DFT results

formula	symmetry	case	method	result	experimental value
hexagonal Mo1 N2 W1	#187	-	PBEsol	a-axis lattice constant 2.846 Å; cell parameter along the c axis 5.701 Å; density ρ 12.78 g/cm³; average nearest-neighbour interatomic distance 2.161 Å	-
tetragonal Li1 P1 S4 Zn1	#82	-	PBEsol	a-axis lattice constant 5.723 Å; cell parameter along the c axis 8.891 Å; density ρ 2.640 g/cm³; average nearest-neighbour interatomic distance 2.143 Å	a = 5.738, c = 8.914 Å (diffraction)
orthorhombic C1 Li1	#71	at 2 GPa	r²SCAN	a-axis lattice constant 3.538 Å; unit-cell parameter b 4.775 Å; cell parameter along the c axis 5.256 Å; density ρ 1.417 g/cm³; average nearest-neighbour interatomic distance 1.708 Å; shortest C nearest-neighbour distance 1.250 Å	C1 Li1 (Immm): a = 3.656, b = 4.834, c = 5.442 Å (single crystal, powder X-ray diffraction, on the paper's own axes); C1 Li1 (orthorhombic, Immm) at ambient pressure: density = 1.31 g/cm³ (X-ray)
B2 CsBr	-	-	PBEsol	a-axis lattice constant 4.247 Å; density ρ 4.615 g/cm³; average nearest-neighbour interatomic distance 3.677 Å; average distance from Br to its 8 nearest neighbors 3.678 Å	a = 4.29 Å (cubic CsCl type, quoted experimental value), density = 4.44 g/cm³ (cubic)
trigonal Ge1 Si3	#156	-	r²SCAN	a-axis lattice constant 3.866 Å; cell parameter along the c axis 6.391 Å; density ρ 3.150 g/cm³; average nearest-neighbour interatomic distance 2.369 Å; shortest Ge nearest-neighbour distance 2.382 Å; longest Ge bond length in the first coordination shell 2.414 Å	-
ThCr2Si2-type LaCo₂Si₂	-	-	PBEsol	a-axis lattice constant 3.929 Å; cell parameter along the c axis 10.08 Å; density ρ 6.678 g/cm³; average nearest-neighbour interatomic distance 2.436 Å	a = 4.018, c = 10.08 Å (diffraction)
H2CdO2	P-3m1	+1% biaxial strain in the (0001) plane	PBE+D3(BJ)	a-axis lattice constant 3.576 Å; cell parameter along the c axis 4.536 Å; density ρ 4.839 g/cm³; average nearest-neighbour interatomic distance 1.242 Å; ε_zz (z normal to the (0001) plane) -0.856 %	unstrained H2CdO2 (CdI2 type, P-3m1): a = 3.48, c = 4.67 Å; unstrained H2CdO2 (hexagonal, P-3m1): density = 4.79 g/cm³
hexagonal Cu1 La1 Si1	#194	-	PBEsol	a-axis lattice constant 4.179 Å; cell parameter along the c axis 8.218 Å; density ρ 6.160 g/cm³; average nearest-neighbour interatomic distance 2.665 Å	a = 4.265, c = 8.154 Å (diffraction)
NaInO2	R-3m	+3.6% biaxial strain in the (0001) plane	PBEsol	a-axis lattice constant 3.355 Å; cell parameter along the c axis 16.02 Å; density ρ 5.415 g/cm³; average nearest-neighbour interatomic distance 2.299 Å; shortest O nearest-neighbour distance 2.238 Å; longest O bond length in the first coordination shell 2.481 Å	unstrained NaInO2 (CsCl2I type, R-3m): a = 3.235, c = 16.35 Å
cubic Mo	#229	-	PBEsol	a-axis lattice constant 3.132 Å; density ρ 10.38 g/cm³; average nearest-neighbour interatomic distance 2.712 Å; average distance from Mo to its 8 nearest neighbors 2.712 Å	a = 3.147 Å (bcc, 293 K), density = 10.22 g/cm³ (bcc, 293 K)
trigonal In1 N2 Sc1	#156	-3% biaxial strain in the (0001) plane	PBEsol	a-axis lattice constant 3.427 Å; cell parameter along the c axis 5.653 Å; density ρ 5.422 g/cm³; average nearest-neighbour interatomic distance 2.090 Å; shortest Sc nearest-neighbour distance 2.074 Å; longest Sc bond length in the first coordination shell 2.084 Å	-
trigonal Be1 S2 Zn1	#156	+3% uniaxial strain along [0001]	PBEsol	a-axis lattice constant 3.574 Å; cell parameter along the c axis 6.137 Å; density ρ 3.388 g/cm³; average nearest-neighbour interatomic distance 2.178 Å; shortest Be nearest-neighbour distance 2.126 Å; longest Be bond length in the first coordination shell 2.176 Å	-
trigonal Ag1 Al1 S2	#156	-0.75% uniaxial strain along [0001]	PBEsol	a-axis lattice constant 3.504 Å; cell parameter along the c axis 6.706 Å; density ρ 4.633 g/cm³; average nearest-neighbour interatomic distance 2.395 Å; shortest Ag nearest-neighbour distance 2.382 Å; longest Ag bond length in the first coordination shell 2.637 Å	unstrained Ag1 Al1 S2 (chalcopyrite, I-42d): density = 3.94 g/cm³; unstrained Ag1 Al1 S2 (P3m1): a = 3.5, c = 6.84 Å (diffraction)
naquite (FeSi)	-	at 4 GPa	PBEsol	a-axis lattice constant 4.383 Å; density ρ 6.623 g/cm³; average nearest-neighbour interatomic distance 2.251 Å; shortest Fe nearest-neighbour distance 2.251 Å; longest Fe bond length in the first coordination shell 2.689 Å; relative volume change -1.586 %	FeSi (B20, P213) at ambient pressure: a = 4.49 Å (powder, mechanically alloyed, formed alongside B2 Fe(Al,Si)); FeSi (cubic, P213) at ambient pressure: density = 6.09 g/cm³ (theoretical density)
layered LiCoO₂	#166	at 15 GPa	PBEsol	a-axis lattice constant 2.761 Å; cell parameter along the c axis 13.23 Å; density ρ 5.582 g/cm³; average nearest-neighbour interatomic distance 1.911 Å; shortest Co nearest-neighbour distance 1.881 Å; longest Co bond length in the first coordination shell 1.881 Å	LiCoO2 (R-3m) at ambient pressure: a = 2.816, c = 14.08 Å (powder X-ray diffraction), density = 5.1 g/cm³
cubic Al2 Co1 Cu1	#225	-	PBEsol	a-axis lattice constant 5.774 Å; density ρ 6.088 g/cm³; average nearest-neighbour interatomic distance 2.500 Å	-
trigonal Mg2 Sb2 Sr1	#164	-	PBEsol	a-axis lattice constant 4.702 Å; cell parameter along the c axis 7.758 Å; density ρ 4.246 g/cm³; average nearest-neighbour interatomic distance 2.962 Å; shortest Sr nearest-neighbour distance 3.354 Å; longest Sr bond length in the first coordination shell 3.354 Å	a = 4.701, c = 7.822 Å (polycrystal, powder X-ray diffraction), density = 4.2 g/cm³ (Al2CaSi2 type, X-ray density)
In2GaPAs2	I-4m2	-	PBEsol	a-axis lattice constant 4.153 Å; cell parameter along the c axis 17.66 Å; density ρ 5.236 g/cm³; average nearest-neighbour interatomic distance 2.513 Å	-
wurtzite AlN	P63mc	+2% uniaxial strain along [11-20]	PBEsol	a-axis lattice constant 3.116 Å; cell parameter along the c axis 4.967 Å; density ρ 3.218 g/cm³; average nearest-neighbour interatomic distance 1.895 Å; shortest N nearest-neighbour distance 1.895 Å; longest N bond length in the first coordination shell 1.907 Å	unstrained AlN (P63mc): density = 3.2 g/cm³ (theoretical density); unstrained AlN (wurtzite, P63mc): a = 3.112 Å (300 K)
B2 ZrRu	-	-	PBEsol	a-axis lattice constant 3.230 Å; density ρ 9.475 g/cm³; average nearest-neighbour interatomic distance 2.797 Å; average distance from Zr to its 8 nearest neighbors 2.797 Å	a = 3.253 Å (diffraction)
LiH	Fm-3m	-	PBEsol	a-axis lattice constant 3.973 Å; density ρ 0.842 g/cm³; average nearest-neighbour interatomic distance 1.986 Å; shortest H nearest-neighbour distance 1.986 Å; longest H bond length in the first coordination shell 1.986 Å	a = 4.093 Å (fcc, 298 K), density = 0.78 g/cm³ (relative density)
tetragonal As1 B2 N1	#115	-	r²SCAN	a-axis lattice constant 2.991 Å; cell parameter along the c axis 4.279 Å; density ρ 4.795 g/cm³; average nearest-neighbour interatomic distance 1.783 Å; shortest N nearest-neighbour distance 1.719 Å; longest N bond length in the first coordination shell 1.719 Å	-
beta-brass (CuZn)	-	+2% biaxial strain in the (111) plane	PBEsol	a-axis lattice constant 2.937 Å; density ρ 8.451 g/cm³; average nearest-neighbour interatomic distance 2.493 Å; shortest Cu nearest-neighbour distance 2.493 Å; longest Cu bond length in the first coordination shell 2.561 Å; ε_zz (z normal to the (111) plane) -1.036 %	unstrained CuZn (CsCl type, Pm-3m): a = 2.945 Å; unstrained CuZn (zhanghengite, Pm-3m): density = 8.32 g/cm³ (calculated from X-ray cell)
monoclinic Ba1 Mg2 Sb2	#12	-	PBEsol	a-axis lattice constant 8.244 Å; unit-cell parameter b 4.763 Å; cell parameter along the c axis 8.060 Å; density ρ 4.507 g/cm³; average nearest-neighbour interatomic distance 3.007 Å; average distance from Sb to its 4 nearest neighbors 2.893 Å	Ba1 Mg2 Sb2 (Al2CaSi2 type, P-3m1): density = 4.47 g/cm³ (X-ray density)
tetragonal As2 Ga1 In2 Sb1	#119	-	r²SCAN	a-axis lattice constant 4.317 Å; cell parameter along the c axis 18.41 Å; density ρ 5.526 g/cm³; average nearest-neighbour interatomic distance 2.610 Å	-
rock-salt BaSe	#225	-	PBEsol	a-axis lattice constant 6.550 Å; density ρ 5.112 g/cm³; average nearest-neighbour interatomic distance 3.275 Å; average distance from Ba to its 6 nearest neighbors 3.275 Å	a = 6.62 Å (rock-salt), density = 5.02 g/cm³ (cubic, 298 K)
B3 BeS	-	+1.6% uniaxial strain along [111]	PBEsol	a-axis lattice constant 4.868 Å; density ρ 2.365 g/cm³; average nearest-neighbour interatomic distance 2.103 Å; shortest Be nearest-neighbour distance 2.103 Å; longest Be bond length in the first coordination shell 2.122 Å; average transverse strain -0.263 %	unstrained BeS (cubic, F-43m): density = 2.36 g/cm³ (298 K); unstrained BeS (zincblende, F-43m): a = 4.85 Å (298 K)
cubic AlAs	-	-2% biaxial strain in the (111) plane	PBEsol	a-axis lattice constant 5.627 Å; density ρ 3.801 g/cm³; average nearest-neighbour interatomic distance 2.431 Å; shortest As nearest-neighbour distance 2.431 Å; longest As bond length in the first coordination shell 2.455 Å; ε_zz (z normal to the (111) plane) 1.115 %	unstrained AlAs (F-43m): density = 3.7 g/cm³; unstrained AlAs (cubic, F-43m): a = 5.63 Å
NiCu3	P4/mmm	-	PBEsol	a-axis lattice constant 2.501 Å; cell parameter along the c axis 7.053 Å; density ρ 9.385 g/cm³; average nearest-neighbour interatomic distance 2.481 Å	-
L10 AuCu	-	-	PBEsol	a-axis lattice constant 2.824 Å; cell parameter along the c axis 3.565 Å; density ρ 15.22 g/cm³; average nearest-neighbour interatomic distance 2.677 Å; shortest Au nearest-neighbour distance 2.677 Å; longest Au bond length in the first coordination shell 2.824 Å	a = 2.8, c = 3.67 Å (X-ray diffraction); AuCu (tetra-auricupride, P4/mmm): density = 15.03 g/cm³
zinc-blende ZnS	-	-	PBEsol	a-axis lattice constant 5.361 Å; density ρ 4.201 g/cm³; average nearest-neighbour interatomic distance 2.321 Å; average distance from S to its 4 nearest neighbors 2.321 Å	a = 5.41 Å (quoted from Landolt-Börnstein), density = 4.1 g/cm³ (sphalerite)
tetragonal In1 Li1 O2	#141	+2% biaxial strain in the (001) plane	PBEsol	a-axis lattice constant 4.426 Å; cell parameter along the c axis 9.011 Å; density ρ 5.785 g/cm³; average nearest-neighbour interatomic distance 2.167 Å; shortest In nearest-neighbour distance 2.152 Å; longest In bond length in the first coordination shell 2.215 Å	unstrained In1 Li1 O2 (I41/amd): a = 4.312, c = 9.342 Å (single crystal, diffraction)